With DFT-LDA, we obtain for HfTaB2 in P4/mmm an E_form of -0.56 eV per atom. Calculations on PdCuAl4 in P4/mmm with DFT-LDA yield a mean density of states in a window of roughly ±0.2 eV centred on E_F of 0.347 states/eV per atom. With DFT (PBEsol), we obtain for GeSc2Se2Te2 in I-4m2 (under uniaxial strain of +3% in the [100] direction) an atomic volume of 26.2 A^3/atom. Calculations on TiRe3S4Te4 in R3m with r2SCAN meta-GGA yield a density of 7.674 g/cm³, an average nearest-neighbor distance of 2.471 Å, a length of lattice vector a of 7.023 Å, a c lattice constant of 18.92 Å and a mean distance d_avg of the 3 nearest atoms from the Ti site of 2.308 Å. With revTPSS, we obtain for KCaCO3F in P-6m2 (+2% (0001) biaxial strain, out-of-plane dimension fixed) an average electron effective mass of 0.61 m₀. Calculations on LaScB2Te6 in R-3 with MACE-MPA-0 (machine-learned potential) (remark: doubtful: it relaxed to a cell whose proportions differ from the given one's by over 8%) yield an elastic stiffness c44 of 11.81 GPa, a Poisson's ratio (Hill) of 0.301, a polycrystalline P-wave velocity of 2.826 km s⁻¹, a transverse acoustic velocity v_T in polycrystalline form of 1.506 km s⁻¹ and a Debye temperature from elastic constants of 156.4 K. Measurements on unstrained ZnTe (F-43m) find a volume of 28.08 Å³/atom (diffraction). With MACE-MPA-0 (machine-learned potential), we obtain for cubic ZnTe (+2.25% biaxial strain parallel to (001)) an atomic volume of 30.4 A^3/atom. Calculations on ordered SnSe0.8Te0.2 in C2/m with DFT (PBEsol) yield a density of 6.355 g/cm³, an average nearest-neighbor distance of 2.962 Å, a length of lattice vector a of 14.08 Å, a lattice parameter b of 4.250 Å, a c lattice constant of 10.40 Å and an angle β between the conventional lattice vectors a and c of 119.5 °. In experiments on Mn2P2O7 (C2/m), a = 6.62, b = 8.578, c = 4.538 Å (powder, 296 K, X-ray diffraction, on the paper's own axes) and the density is 3.707 g/cm³. With DFT-LDA, we obtain for Mn2P2O7 in C2/m (started as C2/m) a length of lattice vector a of 6.530 Å, a lattice parameter b of 8.415 Å, a c lattice constant of 4.503 Å, a density of 3.904 g/cm³, an average nearest-neighbor distance of 1.630 Å and an angle β between the conventional lattice vectors a and c of 102.7 °. Calculations on YInGaAs3 in C2/m with LAK (remark: doubtful: it includes the strain energy of another functional's geometry) yield an E_form of -0.37 eV per atom. Calculations on Na6BiSbO8 in P2 (-4.5% biaxial strain in the (100) plane) with DFT (PBEsol) yield an atomic volume of 11.9 A^3/atom. As measured, BN (hexagonal, P63/mmc) has a formation enthalpy of -60.2 kcal/mol (298 K, fluorine combustion calorimetry). Calculations on BN in Fm-3m with PET-MAD-S 1.6 (machine-learned potential) (remark: doubtful: it includes the strain energy of another functional's geometry) yield an E_form of 0.52 eV per atom. With DFT (PBE), we obtain for YGa5N6 in C2/m (remark: doubtful) a direction-averaged hole mass m_h (harmonic mean) of 0.647 m₀. With DFT (PBEsol), we obtain for ordered In0.25Al0.75P0.5As0.5 in R3m (-2.25% biaxial strain parallel to (0001)) a length of lattice vector a of 3.925 Å, a c lattice constant of 79.64 Å, a density of 3.821 g/cm³, an average nearest-neighbor distance of 2.399 Å, a smallest first-neighbour distance of arsenic of 2.424 Å and a maximum distance from As to its first-shell neighbors of 2.615 Å. With DFT-LDA, we obtain for BiSbTe3 in Cm an atomic volume of 31.8 A^3/atom. In experiments on SrRuO3 (Pnma), the volume is 12.08 Å³/atom (diffraction). Calculations on tetragonal perovskite SrRuO3 in I4/mcm with SevenNet-0 (machine-learned potential) yield an atomic volume of 12.5 A^3/atom. Calculations on ordered RuGe0.25Si0.75 in R3 with r2SCAN meta-GGA yield a minimum optical phonon frequency ω_min at the Γ point (imaginary modes negative) of 153.1 cm^-1. Calculations on ordered NbW0.5Mo0.5S4 in Pmm2 (+3% biaxial strain parallel to (010)) with rev-vdW-DF2 yield a mean density of states in a window of roughly ±0.4 eV centred on E_F of 0.412 states/eV per atom, a strain energy E_s of 25.09 meV per atom and a mean biaxial stress (tension positive) of 7.066 GPa. With DFT (PBEsol), we obtain for TiPt3Si4 in Pm a mean density of states in a window of roughly ±0.2 eV centred on E_F of 0.566 states/eV per atom. When unstrained MgCO3 (R-3c) is measured, the highest zone-centre phonon is 1446 cm⁻¹ (single crystal, Raman). Calculations on calcite-type MgCO3 (uniaxially strained by +3.6% along [11-20], zero transverse strain) with DFT (PBE) (remark: without LO-TO splitting) yield a highest-frequency Γ mode without LO–TO splitting of 1398 cm^-1. Calculations on KNa2AgO2 in I4mm with r2SCAN meta-GGA yield an E_form of -1.11 eV per atom. Calculations on IrCuAl in F-43m with DFT (PBEsol) yield an elastic stiffness c44 of 7.36 GPa, an unscreened plasma energy averaged over polarisation directions of 4.587 eV, a Poisson's ratio (Hill) of 0.476, a polycrystalline P-wave velocity of 4.191 km s⁻¹, a transverse acoustic velocity v_T in polycrystalline form of 0.901 km s⁻¹ and a Debye temperature from elastic constants of 124.6 K. Calculations on Ti2CN in R-3m (P = 5 GPa) with DFT (PBEsol) yield an atomic volume of 9.4 A^3/atom. Calculations on HfO2 in P42/nmc (under uniaxial strain of -2.4% in the [001] direction) with AM05 yield a strain energy E_s of 6.572 meV per atom and a uniaxial stress (tension positive) of -8.167 GPa. With r2SCAN meta-GGA, we obtain for Mg2ZnO3 in C2/m (C2/m ordering, 44% unlike pairs) an E_form of -2.55 eV per atom. With PET-OMat-S (machine-learned potential), we obtain for ordered Ta0.375Nb0.625N in P3m1 an E_form of -1.17 eV per atom. With rev-vdW-DF2, we obtain for MoCrO6 in Amm2 an average electron effective mass of 0.88 m₀. With MACE-MPA-0 (machine-learned potential), we obtain for Pb2RuSnO6 in P4/mmm an atomic volume of 13.4 A^3/atom. Calculations on TaAs in P-6m2 with DFT (PBEsol) yield an atomic volume of 17.1 A^3/atom. Calculations on Cr2CoTl in Fm-3m with DFT (PBE) yield a magnetic moment per atom of 1.98 μ_B/atom. Measurements on SrTiO3 (Pm-3m) find a volume of 11.85 Å³/atom (diffraction). With PET-OMat-S (machine-learned potential), we obtain for cubic SrTiO3 in Pm-3m an atomic volume of 12.3 A^3/atom. Calculations on HfTa5C6 in P-3m1 with WC (remark: doubtful: it includes the strain energy of another functional's geometry) yield an E_form of -0.74 eV per atom.